First-principles data

## TiPd7 (Fm-3m)
r2SCAN+rVV10 results
mean atomic volume: 14.8 Å³ per atom

## Ga₄P₃Sb (P4̄3m)
SOGGA11 results
mean atomic volume: 22.3 Å³ per atom

## 2H-TaS₂
r2SCAN+D3(BJ) results
mean atomic volume: 19.3 Å³ per atom
measured: volume 19.18 Å³/atom (diffraction)

## Ca₄PCl₅ (C2/m), under uniaxial strain of -1% in the [100] direction
PBEsol results
mean atomic volume: 26.6 Å³ per atom

## matlockite-type BaFBr
PBEsol results
mean atomic volume: 24.4 Å³ per atom
measured: volume 25.20 Å³/atom (diffraction)

## CaInN (P4/nmm)
r2SCAN+rVV10 results
mean atomic volume: 18.0 Å³ per atom

## BaNi₃Li₂ (P6/mmm)
HSE12s results
mean atomic volume: 15.7 Å³ per atom

## wurtzite BAs (P6₃mc)
r2SCAN results
mean atomic volume: 13.7 Å³ per atom
measured: BAs (F-43m): volume 13.63 Å³/atom (diffraction)

## MgScPtRh (F4̄3m)
r2SCAN results
mean atomic volume: 16.0 Å³ per atom

## TaW₂Ga (P4/mmm)
r2SCAN results
mean atomic volume: 16.1 Å³ per atom

## Sn₄S₅ (I4/m)
PBEsol results
mean atomic volume: 23.8 Å³ per atom

## Zn₂PBr (I4̄2d), under uniaxial strain of -1% in the [001] direction
r2SCAN results
mean atomic volume: 23.4 Å³ per atom

## Hf₂WRu (P4/mmm)
rSCAN results
mean atomic volume: 17.4 Å³ per atom

## h-BN (P6₃/mmc)
rVV10 results
mean atomic volume: 9.1 Å³ per atom
measured: volume 9.04 Å³/atom (diffraction)

## In2TeS (Pmn21), -1.2% uniaxial strain along [001]
PET-OMAD-S (machine-learned potential) results
mean atomic volume: 27.6 Å³ per atom

## Cs₆OSe₂ (P3̄m1)
r2SCAN+D3(BJ) results
mean atomic volume: 37.7 Å³ per atom